GLLB-SC gives wurtzite gallium arsenide(11-20) surface (space group No. 186) (12.0 Å slab) a computed min. direct gap of 2.024 eV. Experimentally, bulk GaAs (F-43m) has a band gap of 1.43 eV (bulk).

HSE06@PBE predicts that ordered Ga<sub>0.4</sub>Al<sub>0.6</sub>P<sub>0.4</sub>As<sub>0.6</sub>(010) surface (space group No. 8) (7.9 Å slab) has a computed min. direct gap of 2.174 eV.

DFT (PBE) gives pyrite-type germanium dioxide(001) surface (9.5 Å slab) a computed min. direct gap of 2.019 eV. Experiment gives bulk GeO2 (rutile, P42/mnm) a band gap of 4.68 eV (10 K, optical absorption).

PW91 gives a (110) surface slab of potassium chloride (≈8 Å thick, K → Na substitution at the outermost K sites) a computed min. direct gap of 3.414 eV.

HSE03 predicts that chalcopyrite-type zinc tin antimonide(110) surface (6.7 Å slab) (remark: doubtful: the gap is so narrow that the bands may be crossed or inverted) has a computed min. direct gap of 0.614 eV. As measured, bulk ZnSnSb2 (chalcopyrite, I-42d) has a band gap of 0.4 eV (298 K).

HSE06@PBE gives monoclinic gallium oxide(100) surface (17.9 Å slab) a computed min. direct gap of 3.947 eV. As measured, bulk Ga2O3 (β, C2/m) has a smallest direct gap of 4.9 eV (ARPES).

DFT-LDA gives a freestanding sheet of Sb<sub>2</sub>SeTe<sub>2</sub> (space group No. 160) (2 ML) a computed min. direct gap of 0.361 eV. Experimentally, bulk Sb2SeTe2 (alloy, R-3m) has a band gap of 0.24 eV (300 K, infrared transmission).

HSE03 predicts that ordered Zr<sub>0.5</sub>Ti<sub>0.5</sub>O<sub>2</sub>(100) surface (space group No. 119) (7.8 Å slab) has a computed min. direct gap of 4.614 eV. In the lab, bulk Zr0.5Ti0.5O2 (alloy, Pbcn) shows a band gap of 3.65 eV (diffuse reflectance at room temperature).

RPBE gives ordered W<sub>0.5</sub>Mo<sub>0.5</sub>O<sub>3</sub> (space group No. 26) a computed min. direct gap of 2.367 eV.

PW91 predicts that zinc-blende gallium antimonide(110) surface (8.8 Å slab) has a computed min. direct gap of 0.899 eV. In the lab, bulk GaSb (zinc blende, F-43m) shows a band gap of 0.72 eV (300 K, optical absorption).

DFT (PBEsol) predicts that ordered Sc<sub>0.5</sub>Ga<sub>0.5</sub>N(11-20) surface (space group No. 156) (6.8 Å slab) has a computed min. direct gap of 2.002 eV.

DFT (PBE) predicts that ordered Cd<sub>0.8</sub>Hg<sub>0.2</sub>S<sub>0.2</sub>Se<sub>0.8</sub>(11-20) surface (space group No. 160) (6.4 Å slab) has a computed min. direct gap of 1.442 eV.